According to DFT-PBEsol, AlZn3ScO6 (R3m, no. 160) (external pressure of 1.5 GPa) has a hole eff. mass (directional harmonic avg.) of 1.091 m0.
According to HSE06+D3, C4Cl3CoO4Si (R3, no. 146) has a theoretical direct band gap of 5.433 eV.
At the PET-OMat-S (machine-learned potential) level, Mg2Fe3In (R-3m) shows a mean atomic volume of 16.3 A^3/atom.
At the PET-OMAD-S (machine-learned potential) level, Cu6Pd2BiSb (P-6m2) shows a mean atomic volume of 15.9 A^3/atom.
According to DFT-PBEsol, Be2Ge2PSbAs2 (P1, no. 1) (ordered, space group P1, 67% unlike pairs) (remark: doubtful: it relaxed to a cell whose proportions differ from the given one's by over 8%) has a theoretical energy gap of 0.23 eV.
According to r²SCAN+rVV10, C8H8OSe2 (P-1) (at 1 GPa) has a mean atomic volume of 10.0 A^3/atom.
According to HSE06+D3(BJ), C2H9N11O8 (C2/c, no. 15) has a mean atomic volume of 9.3 A^3/atom. In the lab, it shows a volume of 9.38 Å³/atom (250 K, diffraction).
At the DFT-PBEsol level, Ag4Pt3Sr2 (Fmmm, no. 69) shows a DOS near EF (about ±0.2 eV) of 0.324 states/eV per atom.
According to DFT-r2SCAN, TaTiO4 (C2/m, no. 12) has a total magnetic moment per atom of 0.17 μB/atom.
At the DFT-PBEsol level, Zn5FeZr6 (Immm, no. 71) shows a DOS near EF (about ±0.4 eV) of 0.620 states/eV per atom, a spin polarization ratio near the Fermi energy of 13.67 %, a shear modulus (VRH average) of 40.54 GPa, a Young's modulus E in the Hill approximation of 109.5 GPa, a largest on-site spin moment of 0.481 μB and a ν (Hill average) of 0.350.
At the HSE06+D3(BJ) level, C4Te6 (P21/c) shows a theoretical energy gap of 0.91 eV.
According to MACE-MPA-0 (machine-learned potential), Hf4CN2 (P1, no. 1) (ordered, space group P1, 75% unlike pairs) has a polycrystalline transverse sound velocity of 3.036 km s⁻¹ and a Debye temperature ΘD from the average sound velocity of 421.9 K.